Calculated properties

* Bi2Sb2Te5Se (space group Cm), (010) surface, 4.3 Å film: MACE-MPA-0 (machine-learned potential) surface energy 0.21 J/m²
* BiRuO3 (space group R3c), tin incorporated on the bismuth sublattice (SnBi), 1 in every 6 substituted: PBE lattice constant a 5.783 Å, lattice constant c 12.63 Å, mean distance from the doped site to its 6 nearest neighbours 2.325 Å, change in volume per atom -1.205 %
* Ga3NPAs (space group Cm), (010) surface, 3.7 Å thick film: r2SCAN+D3(BJ) electron affinity 3.46 eV
* 4Hb-tantalum(IV) selenide (space group P6_3/mmc): rev-vdW-DF2 volume 21.7 Å³ per atom [lab value: volume = 21.75 Å³/atom (diffraction)]
* W3Ge2Si4 (space group I4/mmm): PET-OMat-S (machine-learned potential) energy of formation -0.17 eV per atom
* Al4SiO8 (space group C2/m), (001) surface, 14.8 Å thick film: MACE-MPA-0 (machine-learned potential) surface energy 1.53 J/m²
* TaSnSe4 (space group P2/m), 2D sheet, 2 ML: PBE+D3(BJ) work function 5.30 eV
* ordered Zr0.5Ti0.5Si (space group P2_1/m): PBEsol shortest distance between two atoms 2.414 Å
* ScTaRu2Si2 (space group Pmn2_1), (100) surface, 4.0 Å thick film: PET-OMat-S (machine-learned potential) surface energy 2.09 J/m²
* indium monoiodide, film with its surfaces parallel to the (010) planes, around 12 angstroms thick, outermost indium swapped out for potassium: r2SCAN ionization potential 3.41 eV
* RbHInBP2O9 (space group P-1): LAK calculated band gap 4.81 eV
* LiBSe2 (space group P3m1), (11-20) surface, 8.8 Å thick film: PBE+D3(BJ) ionization potential 4.43 eV
* AgAsO2 (space group C2), (001) surface, 12.6 Å thick film: HSE06@PBE calculated smallest direct gap 3.743 eV
* W2Mo2Se7Te (space group Pm), neutral Se-on-W antisite (next to 5 Se and 1 Te), 24-atom cell: LDA net spin moment of the cell 0.029 μB, largest spin moment on one atom 0.008 μB
* ε-tantalum(III) nitride (space group P-62m), (10-10) surface, 7.4 Å thick film: LDA work function 4.55 eV [lab value: TaN (phase not stated): work function = 4.3 eV (film, approximate, gate metal)]
* zinc-blende Si0.5Ge0.5: PBE volume 21.9 Å³ per atom
* B2 YIr, (110) surface, 9.6 Å thick film: r2SCAN surface energy 1.57 J/m²
* Pb2CGe (space group R3m): PBEsol lowest optical phonon at the zone centre (negative if imaginary) 38.46 cm⁻¹
* Mn3CuC (space group R-3m): AM05 calculated band gap 0.00 eV
* BaPd2As2 (space group P2/m), neutral palladium vacancy (VPd), supercell of 30 atoms: PBEsol mean outward shift of the defect site's first shell of neighbours -0.025 Å, largest shift of a host atom 0.066 Å
* ThScAs2 (space group P4/mmm): r2SCAN density 7.175 g/cm³, mean distance to the nearest neighbour 2.902 Å, mean distance from Th to its 6 nearest neighbours 2.912 Å, mean distance from Sc to its 6 nearest neighbours 2.912 Å
* ordered In0.5Ga0.5AlO3 (space group Cm), neutral aluminum vacancy (VAl) (6-fold site), supercell of 30 atoms: PW91 net spin moment of the cell 2.999 μB, largest spin moment on one atom 0.512 μB
* Fe2C (space group Pnnm), (001) surface, 5.6 Å film: PBEsol surface energy 2.96 J/m²
* vanadium aluminium carbide MAX phase (space group P6_3/mmc), neutral aluminum antisite on the vanadium site (Al_V), 32-atom supercell, referenced to the pure elements: LDA (remark: doubtful: it includes the strain energy of another functional's geometry) defect formation energy 1.45 eV